First-principles data

| Compound | Symmetry | Case | Theory | Remark | Result | lab value |
|---|---|---|---|---|---|---|
| Hf2Si2PI | P4mm | +1% uniaxial strain along [001] | DFT-PBEsol | doubtful | density of states within about 0.2 eV of the Fermi energy 0.196 states/eV per atom | - |
| GaAl₂P₃ | #119 | - | DFT-PBEsol | - | crystal density 2.946 g/cm3; mean nearest-neighbour distance 2.363 angstrom | - |
| PtSSe | - | two-dimensional crystal | HSE06@PBE | doubtful | CBM depth below vacuum 4.6 eV | - |
| Mo₃WS₄Se₄ | - | two-dimensional crystal | DFT-HSE06 | doubtful | CBM depth below vacuum 3.4 eV | - |
| TiNb2TaC4 | P2/m | +2.4% biaxial strain in the (100) plane, other dimensions held | PET-OMat-S (machine-learned potential) | - | elastic strain energy 25.08 meV atom⁻¹; avg. in-plane stress (+ = tension) 14.47 GPa | - |
| B3P2Sb | Imm2 | - | DFT-PBE | - | vt (polycrystal) 5.387 km s⁻¹; θD from elastic constants 736.7 K | - |
| NbPI | #187 | (0001)-plane biaxial strain: +1% | PBE+D3(BJ) | - | strain perpendicular to the (0001) plane -0.715 % | - |
| ordered Cd₀.₅Zn₀.₅S | #156 | (11-20)-plane biaxial strain: +3% | PBEsol+D3 | - | hole effective mass (harmonic mean over directions) 0.406 mₑ | - |
| W₃Al | #223 | - | DFT (LDA) | without LO-TO splitting | highest optical phonon frequency at Γ 359 1/cm | - |
| Rb₂MnSe₂ | #72 | (100)-plane biaxial strain: +1.2% | DFT-PBE | - | lattice constant a 7.293 angstrom; unit-cell edge length b 14.06 angstrom; lattice parameter c 6.778 angstrom; crystal density 3.668 g/cm3; mean nearest-neighbour distance 2.974 angstrom; minimum first-shell coordination distance d_min of Mn 2.581 angstrom | Rb2MnSe2 (Ibam): a = 7.352, b = 13.711, c = 6.574 Å (diffraction, on the paper's own axes) |
| SrCaRu₂O₆ | #121 | - | r²SCAN+rVV10 | - | magnetization M 0.4 μ_B/atom | - |
| FeSeS | Pmn21 | +2.4% biaxial strain in the (100) plane, other dimensions held | DFT-PBEsol | - | calculated band gap 0.4 eV | - |
| ordered Ga₁.₅In₀.₅O₃ | #8 | at a pressure of 4 GPa | DFT-PBE | doubtful | hole effective mass (harmonic mean over directions) 1.918 mₑ | - |
| KScHf₂O₆ | #38 | - | DFT-r2SCAN | - | volume per atom 14 A^3/atom | - |
| Ti4TaC5 | R-3m | - | DFT-PBE | - | enthalpy of formation -0.9 eV atom⁻¹ | - |
| In2GaAlO6 | Cm | - | PBE+D3(BJ) | doubtful | hole effective mass (harmonic mean over directions) 0.798 mₑ | - |